Calculated properties

With B3LYP, we obtain for Sr2TiGeO6 in Fm-3m (at the lattice parameters of Sr2ZrGeO6) a calculated band gap of 4.28 eV. Calculations on LaGeNO2 in I2_12_12_1 with GGA-PBEsol yield a calculated band gap of 0.16 eV. With LAK, we obtain for HfMo3N4 in P2/m ((001) in-plane biaxial strain of -3%) a calculated band gap of 0.00 eV. With HSE06@PBE, we obtain for In2GeSiO7 in Cm (+3% shear deformation between [100] and [010]) a calculated band gap of 4.24 eV. With GGA-PBEsol, we obtain for δ2-molybdenum mononitride (+6.75% shear deformation between [1-100] and [11-20]) a calculated band gap of 0.00 eV. In the lab, unstrained MoN (phase not stated) shows a band gap of 0 eV (a metal, no gap). Calculations on YSc3AlN5 in Cm with SCAN yield a calculated band gap of 0.80 eV. Calculations on Pt2Al3 in P-3m1 with vdW-DF-cx yield a calculated band gap of 0.00 eV. Calculations on chromium phosphide in P6_3/mmc with optB88-vdW yield a calculated band gap of 0.00 eV. With WC, we obtain for a free-standing 2D crystal of lead telluride a calculated band gap of 0.68 eV. With revPBE, we obtain for CoCuRh4O8 in F-43m a calculated band gap of 0.00 eV. Calculations on SnGe3S4 in Pm with DFT-LDA yield a calculated band gap of 0.87 eV. As measured, Ge0.75Sn0.25S (Pnma) has a band gap of 1.4 eV (nanostructure, diffuse reflectance). With GGA-PBEsol, we obtain for a sheet of BiSbCl6 a calculated band gap of 2.80 eV. With rev-vdW-DF2, we obtain for VSbS3 in P3m1 a calculated band gap of 0.00 eV. With GGA-PBEsol, we obtain for LaNiIn2 in Cmmm (+2.25% shear deformation between [001] and [100]) a calculated band gap of 0.00 eV. Calculations on sodium carbonate in P6_3/mmc with GGA-PBE yield a calculated band gap of 3.19 eV. Calculations on Cd2AsCl in R3m ((0001) in-plane biaxial strain of +1.6%) with GGA-PBEsol yield a calculated band gap of 0.00 eV. Calculations on zirconia in I4/m with GGA-PBEsol yield a calculated band gap of 3.89 eV. As measured, ZrO2 (phase not stated) has a band gap of 5.8 eV (gate oxide). Calculations on Au3Cd2 in C2/m (uniaxial strain ε = +1% along [010]) with GGA-PBEsol yield a calculated band gap of 0.00 eV. With HSE06+D3(BJ), we obtain for BaCaTi2O6 in P4/mmm ((001) in-plane biaxial strain of +1%) a calculated band gap of 3.28 eV. Calculations on MoSeTe in P-6m2 with r²SCAN yield a calculated band gap of 0.57 eV. With rSCAN, we obtain for CaGeCO in P3m1 a calculated band gap of 0.00 eV. With TPSS, we obtain for LaAl2Ge2 in P-3m1 a calculated band gap of 0.00 eV. In experiments on it, the band gap is 0 eV (a metal, no gap). Calculations on FeTeS in P2_1/c with DFT-LDA yield a calculated band gap of 0.00 eV. With HSEsol, we obtain for Zn3BN3 in P4/mmm a calculated band gap of 0.00 eV. With GW (G0W0@PBE), we obtain for fluorite-type SrCl2 in Fm-3m (+2% biaxial strain in the (001) plane) a calculated band gap of 7.38 eV. In the lab, unstrained SrCl2 (Fm-3m) shows a band gap of 7.5 eV. With HSE, we obtain for Mg3ZnO4 in Pm-3m a calculated band gap of 4.14 eV. Calculations on Mg3Al2N4 in C2/c with GLLB-SC yield a calculated band gap of 4.78 eV. Calculations on Mg2GeSiO6 in R3 with GW (G0W0@PBEsol) yield a calculated band gap of 6.88 eV. Calculations on ZrSnTe4 in Cmmm with GGA-PBEsol yield a calculated band gap of 0.00 eV. Calculations on La2RuAlO6 in P4/mmm (pressurized to 5 GPa) with GGA-PBEsol yield a calculated band gap of 0.00 eV. With PW91, we obtain for Ag2CuSn in Pmn2_1 (pressurized to 20 GPa) a calculated band gap of 0.00 eV. With HSE, we obtain for Bi3SbTe6 in Pm (uniaxial strain ε = +1.2% along [100]) a calculated band gap of 0.66 eV.